Calculated properties

Q: What does r2SCAN+D3(BJ) give for 1T-HfTe2 (P-3m1) (+2.25% shear strain between [1-100] and [11-20])?
A: The average DOS within approximately ±0.2 eV of the Fermi level is 0.164 states/eV per atom, the average band velocity magnitude at E_F is 3.730 10⁵ m/s, the strain energy is 1.619 meV atom⁻¹ and the τ_shear is 0.757 GPa.

Q: What does DFT (r2SCAN) give for AlMn2B2 MAB phase (No. 65) (uniaxial strain ∥ [001]: +1%)?
A: The average DOS within approximately ±0.2 eV of the Fermi level is 0.339 states/eV per atom, the spin polarization P close to the Fermi level is 73.29 %, the largest local spin magnetic moment μ_spin is 0.542 μ_B, the strain energy is 1.361 meV atom⁻¹ and the longitudinal stress in uniaxial tension (+) or compression (−) is 4.527 GPa.
Measurements on unstrained AlMn2B2 (Cmmm) find an ordered moment of 0.71 μB (for Mn, 1.6 K, neutron powder diffraction).

Q: What does LDA (VWN) give for the Au-Pb compound AuPb (No. 11)?
A: The average DOS within approximately ±0.2 eV of the Fermi level is 0.411 states/eV per atom and the average band velocity magnitude at E_F is 9.616 10⁵ m/s.

Q: What does SCAN+rVV10 give for the Nb-V-Fe compound Nb2V3Fe (No. 166) (-1.6% biaxial strain parallel to (0001))?
A: The average DOS within approximately ±0.2 eV of the Fermi level is 0.879 states/eV per atom.

Q: What does BEEF-vdW give for the Y-Ir-Pd compound Y2IrPd3 (No. 166)?
A: The average DOS within approximately ±0.2 eV of the Fermi level is 0.742 states/eV per atom.

Q: What does HISS give for NbCo2B4 (niobium cobalt boride) (No. 71) (using the CrCo2B4 cell parameters)?
A: The average DOS within approximately ±0.2 eV of the Fermi level is 0.161 states/eV per atom.

Task: estimate the DFT (r2SCAN) result for the Ba-Pd-Au compound Ba4Pd2Au (No. 166).
Answer: average DOS within approximately ±0.2 eV of the Fermi level 0.557 states/eV per atom

Q: What does DFT (PBEsol) give for SrYMg4Co2 (Amm2) (on the lattice of SrYMg4Pt2)?
A: The average DOS within approximately ±0.2 eV of the Fermi level is 0.860 states/eV per atom, the spin polarization P close to the Fermi level is -8.36 % and the largest local spin magnetic moment μ_spin is 0.610 μ_B.

Q: What does DFT (r2SCAN) give for rock-salt ZrN (Fm-3m)?
A: The average DOS within approximately ±0.2 eV of the Fermi level is 0.323 states/eV per atom, the average band velocity magnitude at E_F is 10.47 10⁵ m/s, the G_H is 159.3 GPa, the E_VRH is 397.9 GPa, the elastic modulus C11 is 557.7 GPa and the elastic modulus C12 is 117.0 GPa.
In experiments on ZrN (Fm-3m), the shear modulus is 160 GPa, the Young's modulus is 510 GPa (fcc), the C11 is 471 GPa (rock salt) and the C12 is 88 GPa (295 K, neutron scattering).

Q: What does hybrid DFT (HSE06) give for Sn2HgS3 (tin mercury sulfide) (No. 139)?
A: The average DOS within approximately ±0.2 eV of the Fermi level is 0.235 states/eV per atom.

Task: estimate the TM result for the Ti-Co-Al compound Ti2CoAl5 (No. 12).
Answer: average DOS within approximately ±0.2 eV of the Fermi level 0.620 states/eV per atom

Task: estimate the TASK result for the Cr-Al compound Cr4Al3 (No. 139) (+0.8% biaxial strain parallel to (001)) (remark: doubtful).
Answer: average DOS within approximately ±0.2 eV of the Fermi level 0.437 states/eV per atom, spin polarization P close to the Fermi level 25.02 % and largest local spin magnetic moment μ_spin 3.190 μ_B

Task: estimate the MS1 result for the Mo-Pt-Cu compound Mo3Pt2Cu3 (No. 155).
Answer: average DOS within approximately ±0.2 eV of the Fermi level 0.516 states/eV per atom

Q: What does hybrid DFT (HSE06) give for CaCoNiSi2 (I-4m2) (on the lattice of CaCoNiGe2)?
A: The average DOS within approximately ±0.2 eV of the Fermi level is 0.340 states/eV per atom, the spin polarization P close to the Fermi level is 16.35 % and the largest local spin magnetic moment μ_spin is 1.492 μ_B.

Q: What does r2SCAN-L give for NpPd2Si2 (neptunium palladium silicide) (No. 139) (+3.6% biaxial strain parallel to (110)) (remark: not the ground state)?
A: The average DOS within approximately ±0.2 eV of the Fermi level is 0.737 states/eV per atom, the spin polarization P close to the Fermi level is 28.67 % and the largest local spin magnetic moment μ_spin is 3.676 μ_B.

Task: estimate the PBEsol+SOC result for the Ta-Fe compound TaFe7 (No. 225) (using the TaPd7 cell parameters).
Answer: average DOS within approximately ±0.2 eV of the Fermi level 1.327 states/eV per atom, largest local spin magnetic moment μ_spin 2.987 μ_B and maximum absolute m_orb over all atomic sites 0.127 μ_B